Relaxed structures from a DFT study of Ta on Si's site in HfSiO4 (I41/amd)

They can include metastable forms and reference structures, such as a clean host or a free molecule. Learned potentials proposed many of the starting structures, and made any amorphous part.

A periodic cell (Hf16O64Si15Ta, charge -4, atomic moments summing to 0.7 μB), relaxed in r2SCAN with forces of up to 0.31 eV/Å left:
96
Lattice="6.5812 -6.5812 5.9708 6.5812 6.5812 5.9708 -6.5812 -6.5812 5.9708" pbc="T T T"
O 1.212 -1.578 2.645
O -1.214 -1.597 2.684
Si 0.018 -1.628 3.742
Hf 3.085 1.657 3.717
O 3.348 -2.82 4.116
O 3.274 -0.411 4.132
O 0.03 -2.881 4.781
O 0.103 -0.492 4.888
Hf 0.098 -4.934 5.234
Si 3.329 -1.62 5.206
O 4.506 -5.013 5.438
O -4.467 -5.029 5.58
O -2.046 -4.967 5.648
O 2.168 -4.904 5.599
O 2.126 1.597 5.697
O 4.547 1.642 5.673
O 4.569 -1.59 6.249
O 2.126 -1.704 6.281
Hf 6.656 -1.593 6.593
Si -3.295 -4.942 6.693
Hf 0.067 -1.654 6.73
Hf 6.567 5.136 6.731
Si 3.508 -4.806 6.842
O 6.847 -3.553 6.816
Si 3.348 1.588 6.761
O 6.37 -6.048 7.044
O 0.011 -6.138 7.098
O -0.109 -3.719 7.116
O 6.593 0.458 7.152
O 6.599 2.918 7.151
O 3.158 -6.256 7.71
O -3.343 -3.69 7.727
O -3.34 -6.146 7.782
O 2.438 -3.857 7.83
O 3.375 0.374 7.827
O 3.314 2.837 7.809
Hf -3.306 -8.216 8.2
Hf 3.288 -8.22 8.196
Si -0.1 -4.934 8.207
Ta 5.684 -4.316 8.192
Hf 3.373 -2.039 8.154
Si 6.594 1.695 8.211
O 1.213 -8.165 8.576
O -1.225 -8.133 8.57
O 5.473 -1.947 8.611
O 1.236 -1.67 8.611
O -1.2 -1.631 8.615
O 7.861 -1.598 8.615
O -1.345 -4.913 9.239
O 7.795 1.648 9.303
O 5.39 1.665 9.297
O 1.018 -5.065 9.381
O 7.723 -4.862 9.412
Hf 3.126 -4.963 9.546
Si -0.006 -8.166 9.633
Si 0.031 -1.656 9.682
Si 6.669 -1.698 9.699
Hf 3.325 1.559 9.688
Hf 9.877 1.642 9.732
O 5.168 -5.245 9.779
O 3.314 -9.488 10.137
O 3.239 -7.058 10.069
O 9.884 -2.868 10.097
O 3.391 -0.48 10.117
O 9.89 -0.463 10.097
O 3.247 -2.926 10.17
O -0.013 -9.421 10.614
O 0.033 -0.428 10.739
O 6.582 -0.441 10.734
O -0.01 -6.994 10.766
O 0.001 -2.859 10.762
O 6.616 -2.847 10.841
Hf 0.016 -11.503 11.162
Si 3.333 -8.236 11.164
Hf 6.614 -4.977 11.221
Hf -0.028 -4.89 11.213
Si 3.289 -1.668 11.19
Si 9.888 -1.661 11.183
O 2.121 -4.95 11.618
O 4.708 -4.846 12.049
O 2.123 -8.16 12.239
O 4.548 -8.195 12.248
O 8.656 -1.689 12.232
O 4.5 -1.692 12.281
O 11.096 -1.674 12.265
O 2.065 -1.595 12.263
Si 3.3 -4.91 12.74
Hf 6.595 -1.651 12.666
O 6.714 -6.182 13.135
O 6.745 -3.671 13.158
O 3.221 -6.151 13.803
O 3.151 -3.683 13.808
Hf 3.32 -8.211 14.165
Si 6.634 -4.931 14.162
O 5.374 -4.928 15.162
O 7.831 -4.965 15.263

A periodic cell (Hf16O64Si15Ta, charge -4, atomic moments summing to 2.2 μB), relaxed in r2SCAN with forces of up to 0.39 eV/Å left:
96
Lattice="6.5812 -6.5812 5.9708 6.5812 6.5812 5.9708 -6.5812 -6.5812 5.9708" pbc="T T T"
O -1.236 -1.615 2.658
O 1.207 -1.646 2.67
Si -0.018 -1.641 3.728
Hf 3.139 1.642 3.725
O 3.325 -2.845 4.147
O 3.265 -0.429 4.149
O -0.003 -2.869 4.8
O -0.017 -0.459 4.835
Si 3.271 -1.64 5.231
Hf 0.163 -4.928 5.264
O 4.498 -5.307 5.383
O -4.357 -5.194 5.499
O 4.491 1.644 5.649
O -1.98 -4.93 5.676
O 2.21 -4.846 5.675
O 2.065 1.647 5.712
O 2.033 -1.619 6.278
O 4.449 -1.613 6.339
Si -3.266 -4.963 6.684
Hf 6.566 -1.832 6.715
Hf -0.013 -1.641 6.713
Si 3.3 1.663 6.746
Hf 6.574 5.018 6.69
Si 3.755 -4.839 6.843
O 6.682 -6.181 7.017
O 0.043 -6.143 7.133
O 6.563 0.409 7.137
O 6.577 2.867 7.147
O 0.016 -3.708 7.157
O -3.323 -6.156 7.796
O 3.236 -6.157 7.81
O -3.278 -3.724 7.753
O 3.302 0.441 7.812
O 3.337 2.897 7.799
Ta 6.117 -4.483 7.943
O 2.991 -3.676 7.889
Hf -3.32 -8.218 8.216
Hf 3.27 -8.163 8.209
Si -0.037 -4.936 8.226
Hf 3.249 -1.681 8.214
Si 6.581 1.63 8.204
O -1.245 -8.162 8.563
O 1.187 -8.225 8.629
O -1.253 -1.665 8.613
O 1.179 -1.636 8.602
O 7.784 -1.634 8.627
O 5.305 -1.672 8.685
O 1.133 -4.983 9.345
O -1.281 -4.942 9.26
O 5.383 1.642 9.297
O 7.793 1.633 9.302
O 7.752 -4.915 9.413
O 5.204 -5.014 9.58
Si -0.062 -8.2 9.675
Hf 3.206 -4.935 9.746
Si -0.03 -1.687 9.68
Si 6.57 -1.656 9.7
Hf 3.338 1.623 9.701
Hf 9.879 1.61 9.753
O 3.261 -7.021 10.117
O 9.853 -2.89 10.126
O 3.318 -0.476 10.073
O 9.762 -0.502 10.06
O 3.262 -9.454 10.153
O 3.239 -2.883 10.181
O -0.184 -9.441 10.678
O -0.059 -6.997 10.747
O 0.027 -0.47 10.718
O -0.023 -2.897 10.757
O 6.559 -2.83 10.82
O 6.607 -0.423 10.775
Hf 0.034 -11.534 11.194
Si 3.277 -8.218 11.203
Hf -0.054 -4.969 11.216
Hf 6.566 -4.944 11.167
Si 9.846 -1.659 11.186
Si 3.278 -1.638 11.201
O 2.038 -4.954 11.643
O 4.496 -4.921 11.773
O 11.073 -1.626 12.248
O 4.511 -8.223 12.26
O 2.092 -8.079 12.281
O 8.643 -1.661 12.278
O 2.07 -1.641 12.279
O 4.499 -1.617 12.264
O 0.858 -10.25 12.676
Si 3.24 -4.928 12.747
Hf 6.574 -1.636 12.677
O 6.608 -6.16 13.098
O 6.604 -3.687 13.091
O 3.241 -6.152 13.808
O 3.205 -3.684 13.783
Si 6.606 -4.917 14.15
Hf 3.245 -8.236 14.166
O 5.357 -4.922 15.152
O 7.846 -4.89 15.19

A periodic cell (Hf16O64Si15Ta, charge -1), relaxed in r2SCAN:
96
Lattice="6.5812 -6.5812 5.9708 6.5812 6.5812 5.9708 -6.5812 -6.5812 5.9708" pbc="T T T"
O 0.652 0.408 0.729
O -1.26 -1.807 2.674
O 1.2 -1.604 2.671
Si -0.04 -1.658 3.728
Hf 3.323 1.622 3.775
O 3.326 -0.45 4.128
O 3.291 -2.882 4.154
O 0.028 -2.881 4.81
O -0.114 -0.469 4.839
Hf 0.021 -4.95 5.212
Si 3.28 -1.654 5.214
O -4.407 -4.727 5.523
O 4.516 -5.051 5.605
O 2.091 -4.957 5.635
O -2.03 -4.946 5.644
O 4.517 1.632 5.643
O 2.081 1.645 5.731
O 2.058 -1.631 6.285
O 4.488 -1.621 6.293
Si 3.319 -4.962 6.71
Si -3.283 -4.922 6.69
Hf -0.023 -1.674 6.698
Hf 6.551 -1.66 6.659
Si 3.318 1.633 6.748
Hf 6.561 5.039 6.728
O 6.338 -3.713 6.878
O 0.019 -6.159 7.11
O 0.012 -3.737 7.114
O 6.58 0.424 7.129
O 6.605 2.868 7.118
O -3.297 -6.167 7.743
O 3.283 -6.153 7.818
O -3.316 -3.747 7.82
O 3.312 -3.722 7.761
O 3.336 0.413 7.817
O 3.325 2.855 7.809
Ta 6.611 -5.125 8.147
Hf -3.305 -8.233 8.188
Hf 3.295 -8.226 8.202
Si 0.008 -4.948 8.196
Hf 3.275 -1.659 8.204
Si 6.595 1.655 8.194
O -1.226 -8.195 8.579
O 1.214 -8.181 8.585
O -1.246 -1.722 8.568
O 1.195 -1.671 8.597
O 5.343 -1.671 8.623
O 7.769 -1.716 8.581
O -1.212 -4.957 9.266
O 1.213 -4.928 9.282
O 5.389 1.645 9.29
O 7.805 1.635 9.285
O 7.88 -5.202 9.532
O 5.294 -4.777 9.489
Si -0.007 -8.178 9.65
Hf 3.277 -4.934 9.743
Si -0.041 -1.682 9.659
Si 6.573 -1.68 9.683
Hf 9.872 1.619 9.712
Hf 3.329 1.666 9.696
O 3.289 -9.416 10.074
O 3.286 -6.999 10.131
O 3.258 -2.857 10.094
O 9.864 -2.889 10.128
O 9.845 -0.466 10.088
O 3.253 -0.421 10.137
O 0.017 -9.412 10.677
O -0.124 -0.428 10.652
O 6.591 -0.444 10.747
O -0.014 -6.986 10.759
O -0.03 -2.876 10.753
O 6.632 -2.865 10.795
Hf 0.053 -11.499 11.07
Si 3.27 -8.234 11.181
Hf 0.004 -4.909 11.199
Si 3.273 -1.659 11.191
Si 9.868 -1.66 11.19
Hf 6.57 -4.949 11.25
O 2.063 -4.94 11.618
O 4.491 -4.949 11.695
O 4.514 -1.668 12.241
O 4.473 -8.272 12.269
O 2.049 -8.243 12.252
O 2.084 -1.745 12.282
O 8.657 -1.65 12.268
O 11.077 -1.633 12.271
Si 3.258 -4.947 12.722
Hf 6.585 -1.644 12.659
O 6.564 -6.174 13.105
O 6.583 -3.715 13.1
O 3.245 -6.179 13.778
O 3.261 -3.735 13.799
Hf 3.264 -8.258 14.167
Si 6.579 -4.942 14.155
O 5.355 -4.918 15.214
O 7.815 -4.945 15.205

A periodic cell (Hf16O64Si15Ta, charge -1), relaxed in r2SCAN:
96
Lattice="6.5812 -6.5812 5.9708 6.5812 6.5812 5.9708 -6.5812 -6.5812 5.9708" pbc="T T T"
O 1.272 -1.763 2.569
O -1.24 -1.742 2.575
Si 0.024 -1.205 3.544
Hf 3.377 1.657 3.774
O 3.329 -2.849 4.133
O 3.295 -0.412 4.139
O 0.016 -2.661 4.735
O 0.015 -0.311 4.977
Hf 0.012 -4.75 5.148
Si 3.315 -1.637 5.208
O -4.467 -4.945 5.602
O -2.048 -4.904 5.63
O 2.07 -4.905 5.63
O 4.491 -4.921 5.604
O 4.532 1.635 5.639
O 2.097 1.653 5.738
O 2.119 -1.622 6.298
O 4.536 -1.642 6.283
Hf 0.015 -1.614 6.635
Hf 6.595 4.873 6.618
Si -3.275 -4.923 6.702
Si 3.297 -4.921 6.703
Hf 6.598 -1.719 6.689
O 6.551 -6.272 6.777
Si 3.335 1.643 6.751
O 6.63 -3.781 6.948
O 0.011 -6.106 7.088
O 0.012 -3.686 7.075
O 6.594 0.391 7.147
O 6.591 2.805 7.062
O -3.338 -6.133 7.791
O 3.359 -6.135 7.787
O -3.279 -3.715 7.784
O 3.302 -3.716 7.789
O 3.363 0.426 7.815
O 3.327 2.864 7.807
Hf -3.306 -8.23 8.182
Hf 3.335 -8.228 8.181
Si 0.009 -4.9 8.157
Hf 3.31 -1.65 8.19
Si 6.594 1.638 8.187
Ta 6.587 -5.201 8.373
O -1.208 -8.154 8.592
O 1.235 -8.156 8.593
O -1.217 -1.703 8.564
O 1.248 -1.706 8.562
O 5.385 -1.7 8.614
O 7.81 -1.69 8.617
O -1.194 -4.92 9.25
O 1.212 -4.921 9.25
O 5.382 1.698 9.269
O 7.806 1.697 9.269
O 5.24 -4.788 9.516
O 7.937 -4.761 9.51
Si 0.016 -1.691 9.611
Si 0.013 -8.187 9.661
Hf 3.219 -4.925 9.747
Si 6.596 -1.614 9.701
Hf 3.317 1.66 9.708
Hf 9.871 1.662 9.71
O 3.28 -9.431 10.107
O 3.311 -6.993 10.11
O 3.284 -2.861 10.111
O 9.904 -2.859 10.107
O 3.325 -0.424 10.093
O 9.873 -0.421 10.098
O 0.023 -0.441 10.597
O 0.009 -9.419 10.702
O 0.014 -2.895 10.719
O 6.592 -0.357 10.731
O 0.013 -6.992 10.765
O 6.592 -2.79 10.836
Hf 0.012 -11.533 11.135
Si 3.296 -8.218 11.179
Hf 0.009 -4.958 11.188
Si 3.312 -1.634 11.17
Si 9.878 -1.636 11.17
Hf 6.593 -4.84 11.383
O 2.071 -4.946 11.611
O 4.507 -4.927 11.713
O 2.086 -1.657 12.218
O 11.102 -1.671 12.219
O 2.076 -8.218 12.254
O 4.493 -8.202 12.269
O 4.516 -1.622 12.258
O 8.671 -1.622 12.256
Si 3.269 -4.939 12.724
Hf 6.595 -1.552 12.668
O 6.594 -6.113 13.18
O 6.594 -3.657 13.162
O 3.244 -6.155 13.788
O 3.279 -3.717 13.779
Hf 3.302 -8.23 14.163
Si 6.594 -4.89 14.224
O 5.354 -4.895 15.255
O 7.834 -4.892 15.254

A periodic cell (Hf16O64Si15Ta, charge -2, atomic moments summing to 0.7 μB), relaxed in r2SCAN with forces of up to 0.24 eV/Å left:
96
Lattice="6.5812 -6.5812 5.9708 6.5812 6.5812 5.9708 -6.5812 -6.5812 5.9708" pbc="T T T"
O 1.264 -1.848 2.598
O -1.116 -1.47 2.64
Hf 2.925 1.565 3.642
O 0.995 0.289 3.671
Si 0.13 -1.367 3.762
O 3.397 -0.493 4.099
O 3.341 -2.914 4.186
O 0.131 -2.759 4.775
O -0.523 -0.525 5.079
Hf 0.041 -4.851 5.21
Si 3.311 -1.658 5.215
O -4.446 -4.885 5.583
O -2.032 -4.928 5.625
O 2.063 1.64 5.648
O 2.118 -4.958 5.654
O 4.558 -4.975 5.672
O 4.554 1.629 5.74
O 2.076 -1.588 6.275
O 4.508 -1.64 6.317
Si -3.257 -4.942 6.694
Si 3.333 -4.94 6.739
Hf -0.053 -1.664 6.721
Hf 6.583 -1.594 6.67
Si 3.292 1.652 6.713
Hf 6.632 4.891 6.711
O 6.843 -6.243 6.962
O 6.664 -3.609 6.98
O 0.005 -6.146 7.119
O 0.004 -3.734 7.109
O 6.582 2.846 7.118
O 6.597 0.425 7.16
O -3.324 -6.197 7.724
O 3.34 -6.138 7.837
O -3.27 -3.743 7.778
O 3.309 -3.706 7.789
O 3.273 0.445 7.817
O 3.286 2.874 7.801
Hf -3.285 -8.267 8.201
Hf 3.367 -8.207 8.226
Si -0.041 -4.943 8.216
Hf 3.291 -1.638 8.198
Si 6.603 1.659 8.211
Ta 6.823 -4.919 8.339
O -1.181 -8.227 8.577
O 1.267 -8.184 8.625
O -1.219 -1.687 8.633
O 1.238 -1.693 8.623
O 5.363 -1.643 8.636
O 7.791 -1.637 8.628
O -1.253 -4.934 9.285
O 1.204 -4.931 9.273
O 7.818 1.643 9.296
O 5.386 1.691 9.288
O 5.314 -4.806 9.506
Si 0.021 -8.209 9.664
Si 0.013 -1.666 9.684
Si 6.581 -1.615 9.719
Hf 9.89 1.615 9.726
Hf 3.317 1.66 9.691
Hf 3.261 -4.927 9.768
O 3.354 -9.42 10.097
O 3.292 -2.853 10.1
O 9.825 -2.903 10.118
O 9.907 -0.46 10.136
O 3.312 -0.419 10.121
O 3.308 -7.002 10.159
O -0.006 -9.437 10.705
O 0.014 -0.425 10.708
O -0.008 -7.006 10.764
O 0.009 -2.868 10.775
O 6.58 -2.8 10.83
O 6.6 -0.371 10.767
Hf 0.043 -11.519 11.163
Si 3.302 -8.236 11.216
Hf -0.085 -4.931 11.162
Si 9.889 -1.692 11.199
Si 3.319 -1.649 11.183
Hf 6.521 -5.018 11.251
O 2.022 -4.946 11.631
O 4.44 -4.916 11.697
O 2.046 -8.213 12.244
O 2.103 -1.71 12.241
O 4.526 -1.653 12.263
O 11.115 -1.683 12.275
O 8.69 -1.631 12.294
O 4.424 -8.376 12.377
Si 3.222 -4.963 12.732
Hf 6.607 -1.634 12.673
O 6.592 -3.717 13.128
O 6.64 -6.189 13.204
O 3.25 -6.191 13.795
O 3.273 -3.757 13.814
Hf 3.277 -8.283 14.207
Si 6.598 -4.927 14.199
O 5.372 -4.943 15.266
O 7.817 -4.897 15.274

A periodic cell (Hf16O64Si15Ta, charge -3, atomic moments summing to 1.5 μB), relaxed in r2SCAN with forces of up to 0.41 eV/Å left:
96
Lattice="6.5812 -6.5812 5.9708 6.5812 6.5812 5.9708 -6.5812 -6.5812 5.9708" pbc="T T T"
O -1.231 -1.665 2.649
O 1.196 -1.626 2.613
Si -0.005 -1.64 3.705
Hf 3.303 1.655 3.796
O 3.259 -0.416 4.127
O 3.298 -2.837 4.15
O 0.015 -2.86 4.777
O 0.033 -0.454 4.81
Hf -0.111 -4.933 5.203
Si 3.282 -1.613 5.216
O -4.468 -5.051 5.433
O -2.015 -4.956 5.474
O 2.07 -4.948 5.623
O 4.481 -4.938 5.593
O 2.09 1.641 5.742
O 4.529 1.623 5.662
O 2.066 -1.657 6.28
O 4.477 -1.454 6.277
Hf 6.564 4.895 6.639
Si 3.276 -4.942 6.703
Hf 0.013 -1.676 6.677
Hf 6.579 -1.683 6.716
Si 3.324 1.636 6.769
O 6.385 -6.297 6.896
Si -4.198 -4.83 7.036
O -0.014 -3.739 7.122
O 6.664 0.422 7.071
O 6.619 2.844 7.089
O -0.015 -6.187 7.158
O 5.631 -3.271 7.395
O 3.314 -6.176 7.771
O -3.43 -6.121 7.826
O -3.251 -3.688 7.81
O 3.162 -3.749 7.805
O 3.3 0.417 7.824
O 3.361 2.879 7.802
Ta 6.657 -4.713 7.979
Hf -3.311 -8.158 8.196
Hf 3.29 -8.245 8.215
Si -0.021 -4.956 8.199
Hf 3.356 -1.653 8.194
Si 6.641 1.625 8.157
O -1.231 -8.254 8.629
O 1.203 -8.282 8.614
O -1.214 -1.711 8.57
O 1.24 -1.727 8.564
O 7.785 -1.667 8.649
O 5.337 -1.288 8.728
O 5.414 1.634 9.186
O -1.222 -4.964 9.292
O 1.197 -4.976 9.279
O 7.829 1.642 9.252
O 5.301 -5.07 9.489
O 7.853 -4.825 9.542
Si 0.019 -1.752 9.617
Si -0.006 -8.288 9.702
Hf 3.324 -4.95 9.723
Si 6.565 -1.572 9.721
Hf 9.849 1.661 9.722
Hf 3.395 1.616 9.769
O 3.279 -9.433 10.106
O 3.25 -7.023 10.114
O 3.35 -2.878 10.123
O 9.892 -2.858 10.131
O 3.226 -0.475 10.079
O 9.877 -0.437 10.115
O 0.006 -0.53 10.648
O 0.016 -7.046 10.739
O -0.001 -2.937 10.723
O -0.006 -9.491 10.797
O 6.489 -2.819 10.767
O 6.686 -0.413 10.839
Hf 0.017 -11.66 11.036
Si 3.293 -8.236 11.193
Hf 0.018 -4.997 11.166
Hf 6.561 -4.942 11.185
Si 3.292 -1.645 11.182
Si 9.863 -1.644 11.197
O 2.075 -4.93 11.601
O 4.494 -4.932 11.703
O 4.524 -8.201 12.244
O 2.064 -1.666 12.242
O 2.099 -8.235 12.287
O 8.651 -1.666 12.277
O 11.081 -1.689 12.255
O 4.492 -1.598 12.279
Si 3.258 -4.923 12.724
Hf 6.572 -1.641 12.681
O 6.57 -6.187 13.084
O 6.558 -3.718 13.071
O 3.248 -6.152 13.782
O 3.238 -3.69 13.777
Si 6.578 -4.948 14.128
Hf 3.291 -8.25 14.177
O 5.336 -4.944 15.182
O 7.804 -4.933 15.17

A periodic cell (Hf16O64Si15Ta, charge -3, atomic moments summing to 1.5 μB), relaxed in r2SCAN with forces of up to 0.36 eV/Å left:
96
Lattice="6.5812 -6.5812 5.9708 6.5812 6.5812 5.9708 -6.5812 -6.5812 5.9708" pbc="T T T"
O -1.187 -1.67 2.644
O 1.247 -1.654 2.649
Si 0.032 -1.678 3.722
Hf 3.292 1.607 3.748
O 3.342 -2.89 4.133
O 3.336 -0.467 4.129
O 0.053 -2.907 4.79
O 0.059 -0.487 4.821
Hf 0.03 -5.016 5.207
Si 3.337 -1.676 5.22
O -2.051 -5.051 5.635
O 2.106 -4.969 5.626
O -4.453 -4.922 5.56
O 4.522 -4.949 5.609
O 4.524 1.594 5.629
O 2.1 1.614 5.671
O 2.115 -1.694 6.263
O 4.559 -1.653 6.287
Hf 6.67 -1.871 6.606
Si -3.298 -4.968 6.699
Si 3.321 -4.992 6.711
Hf 0.072 -1.701 6.698
Si 3.317 1.589 6.724
Hf 6.6 4.931 6.674
O 6.555 -6.202 6.949
O 0.034 -6.207 7.135
O 0.014 -3.789 7.1
O 6.585 0.392 7.095
O 6.611 2.83 7.114
O -3.333 -6.187 7.777
O 3.32 -6.236 7.754
O 3.279 -3.801 7.806
O -3.216 -3.749 7.773
O 3.284 0.375 7.793
O 3.362 2.813 7.784
Ta 6.595 -4.52 7.939
Hf -3.272 -8.254 8.192
Hf 3.325 -8.291 8.195
Si 0.027 -4.986 8.204
O 5.672 -2.772 8.235
Si 6.602 1.6 8.183
Hf 3.496 -1.721 8.254
O -1.2 -8.261 8.573
O 1.253 -8.283 8.572
O 1.263 -1.777 8.558
O -1.193 -1.721 8.587
O 7.787 -1.584 8.615
O 5.067 -0.832 9.192
O -1.202 -4.992 9.265
O 1.241 -4.991 9.276
O 7.83 1.595 9.264
O 5.417 1.731 9.295
O 7.865 -4.907 9.399
O 5.33 -5.115 9.462
Si 0.03 -8.264 9.633
Si 0.051 -1.758 9.637
Si 6.424 -1.647 9.586
Hf 3.354 -4.993 9.732
Hf 3.337 1.54 9.681
Hf 9.893 1.613 9.704
O 3.343 -9.506 10.095
O 3.295 -7.075 10.1
O 3.355 -2.892 10.129
O 9.896 -2.89 10.088
O 9.922 -0.46 10.123
O 2.918 -0.44 10.189
O 0.027 -9.497 10.69
O 0.048 -7.052 10.703
O 0.027 -2.955 10.741
O 6.5 -2.851 10.746
O 0.029 -0.541 10.695
O 6.795 -0.483 10.823
Hf 0.05 -11.613 11.102
Hf 6.581 -4.973 11.141
Si 3.358 -8.291 11.17
Hf 0.019 -5.013 11.192
Si 3.256 -1.656 11.184
Si 9.901 -1.691 11.178
O 2.088 -4.984 11.615
O 4.514 -4.978 11.691
O 4.567 -8.261 12.244
O 11.12 -1.715 12.247
O 4.497 -1.594 12.237
O 2.152 -8.284 12.255
O 2.085 -1.776 12.305
O 8.705 -1.741 12.266
Hf 6.612 -1.676 12.593
Si 3.281 -4.976 12.714
O 6.614 -6.207 13.089
O 6.586 -3.746 13.05
O 3.285 -6.198 13.78
O 3.281 -3.754 13.781
Si 6.607 -4.962 14.125
Hf 3.277 -8.269 14.175
O 5.368 -4.969 15.181
O 7.842 -4.92 15.172

A periodic cell (Hf16O64Si15Ta, charge -3), relaxed in r2SCAN with forces of up to 0.15 eV/Å left:
96
Lattice="6.5812 -6.5812 5.9708 6.5812 6.5812 5.9708 -6.5812 -6.5812 5.9708" pbc="T T T"
O -1.229 -1.674 2.648
O 1.2 -1.64 2.618
Si -0.002 -1.655 3.708
Hf 3.282 1.65 3.792
O 3.298 -2.844 4.134
O 3.293 -0.424 4.148
O 0.027 -2.875 4.777
O 0.045 -0.471 4.819
Hf -0.1 -4.955 5.187
Si 3.295 -1.639 5.22
O -4.458 -5.028 5.449
O -2.001 -5.007 5.462
O 2.095 -4.94 5.614
O 4.529 -4.88 5.654
O 2.088 1.647 5.715
O 4.523 1.624 5.653
O 2.085 -1.665 6.283
O 4.511 -1.58 6.285
Hf 6.569 4.855 6.636
Si 3.283 -4.944 6.711
Hf 0.025 -1.68 6.68
Hf 6.591 -1.729 6.681
Si 3.314 1.633 6.757
O 6.392 -6.313 6.923
O 6.676 0.4 7.037
O -0.009 -6.19 7.149
Si -4.239 -4.83 7.054
O -0.015 -3.742 7.106
O 6.633 2.82 7.075
O 3.294 -6.19 7.761
O -3.471 -6.118 7.834
O 3.213 -3.754 7.815
O -3.304 -3.683 7.805
O 3.289 0.406 7.8
O 3.356 2.872 7.791
O 5.763 -3.082 7.888
Ta 6.592 -4.757 7.956
Si 6.646 1.593 8.141
Hf 3.286 -8.258 8.212
Hf -3.311 -8.161 8.19
Si -0.035 -4.954 8.186
Hf 3.392 -1.656 8.223
O 1.203 -8.276 8.596
O -1.241 -8.247 8.599
O -1.211 -1.697 8.576
O 1.242 -1.732 8.56
O 7.789 -1.637 8.628
O 5.28 -1.044 8.82
O 7.839 1.61 9.238
O 5.42 1.678 9.167
O 1.187 -4.964 9.266
O -1.242 -4.949 9.272
O 5.283 -5.18 9.471
O 7.814 -4.856 9.516
Si 0.026 -1.726 9.623
Si -0.017 -8.26 9.666
Hf 3.309 -4.962 9.726
Si 6.531 -1.579 9.678
Hf 9.859 1.662 9.715
Hf 3.404 1.601 9.772
O 3.29 -9.447 10.097
O 3.23 -7.034 10.117
O 3.374 -2.874 10.118
O 9.888 -2.853 10.12
O 3.131 -0.47 10.089
O 9.906 -0.424 10.126
O -0.012 -7.02 10.698
O -0.004 -2.925 10.722
O 6.454 -2.825 10.742
O 0.021 -0.514 10.671
O -0.025 -9.455 10.771
O 6.746 -0.438 10.836
Hf 0.038 -11.6 11.051
Hf 0.009 -4.994 11.149
Si 3.297 -8.254 11.187
Hf 6.548 -4.953 11.177
Si 3.277 -1.639 11.18
Si 9.87 -1.646 11.194
O 2.073 -4.927 11.588
O 4.487 -4.927 11.692
O 4.521 -8.209 12.246
O 2.057 -1.694 12.249
O 2.09 -8.265 12.27
O 8.663 -1.687 12.273
O 11.091 -1.695 12.252
O 4.482 -1.576 12.268
Hf 6.574 -1.641 12.643
Si 3.253 -4.923 12.715
O 6.574 -6.181 13.087
O 6.555 -3.716 13.054
O 3.251 -6.156 13.769
O 3.235 -3.694 13.772
Si 6.582 -4.936 14.127
Hf 3.287 -8.244 14.176
O 5.334 -4.927 15.181
O 7.813 -4.897 15.163

A periodic cell (Hf16O64Si15Ta, charge -4, atomic moments summing to 0.7 μB), relaxed in r2SCAN with forces of up to 0.12 eV/Å left:
96
Lattice="6.5812 -6.5812 5.9708 6.5812 6.5812 5.9708 -6.5812 -6.5812 5.9708" pbc="T T T"
O 1.253 -1.67 2.636
O -1.161 -1.425 2.608
Si 0.159 -0.649 3.378
Hf 3.074 1.58 3.812
O 3.254 -0.498 4.148
O 3.305 -2.918 4.17
O -0.172 -2.97 5.002
O -0.03 -0.502 4.993
Si 3.248 -1.701 5.233
Hf -0.027 -4.864 5.271
O -2.085 -5.211 5.558
O 4.479 -4.997 5.631
O 2.069 -4.985 5.658
O -4.458 -4.832 5.659
O 2.039 1.638 5.705
O 4.484 1.61 5.716
O 2.05 -1.691 6.319
O 4.467 -1.622 6.305
Hf -0.095 -1.787 6.644
Si 3.287 -4.954 6.73
Si -3.207 -4.878 6.736
Hf 6.545 -1.682 6.685
Hf 6.587 4.935 6.671
Si 3.267 1.636 6.771
O 6.703 -6.176 6.928
O 6.382 -3.644 6.947
O 6.55 0.444 7.14
O 6.556 2.874 7.145
O -0.026 -6.215 7.188
O 0.122 -3.804 7.247
O -2.534 -3.543 7.325
O 3.297 -6.157 7.814
O -3.247 -6.136 7.791
O 3.265 -3.73 7.794
O 3.239 0.414 7.833
O 3.289 2.866 7.829
Hf -3.31 -8.232 8.206
Hf 3.377 -8.219 8.237
Hf 3.234 -1.669 8.207
Si 6.56 1.662 8.225
Si -0.031 -5.015 8.286
O 8.635 -3.949 8.363
Ta 6.946 -4.931 8.47
O -1.219 -8.212 8.608
O 1.244 -8.204 8.617
O -1.265 -1.684 8.623
O 1.205 -1.715 8.632
O 7.733 -1.549 8.595
O 5.303 -1.659 8.663
O 5.322 1.621 9.257
O 7.764 1.656 9.316
O -1.249 -5.005 9.36
O 1.194 -5.017 9.354
O 5.261 -4.756 9.466
Si 0.009 -8.21 9.667
Si -0.037 -1.682 9.664
Si 6.554 -1.643 9.704
Hf 9.836 1.578 9.724
Hf 3.282 -4.94 9.762
Hf 3.299 1.625 9.757
O 3.392 -9.433 10.134
O 3.231 -7.014 10.108
O 3.233 -2.884 10.133
O 3.222 -0.467 10.104
O 9.929 -2.906 10.154
O 9.848 -0.463 10.153
O -0.009 -9.442 10.689
O -0.019 -0.454 10.712
O -0.012 -7.028 10.789
O -0.022 -2.886 10.773
O 6.648 -2.89 10.757
O 6.575 -0.465 10.81
Hf -0.008 -11.497 11.225
Si 3.307 -8.209 11.205
Hf -0.061 -4.956 11.217
Si 3.286 -1.664 11.191
Si 9.88 -1.678 11.202
Hf 6.495 -4.995 11.308
O 2.007 -4.954 11.666
O 4.417 -4.975 11.708
O 2.052 -8.323 12.243
O 4.458 -7.928 12.283
O 2.085 -1.67 12.271
O 4.513 -1.7 12.251
O 8.675 -1.684 12.292
O 11.095 -1.671 12.278
Hf 6.602 -1.652 12.673
Si 3.202 -4.994 12.764
O 6.603 -6.19 13.195
O 6.575 -3.712 13.167
O 3.176 -6.2 13.842
O 3.246 -3.743 13.802
Hf 3.23 -8.455 14.139
Si 6.574 -4.958 14.225
O 5.335 -4.947 15.272
O 7.798 -4.922 15.298
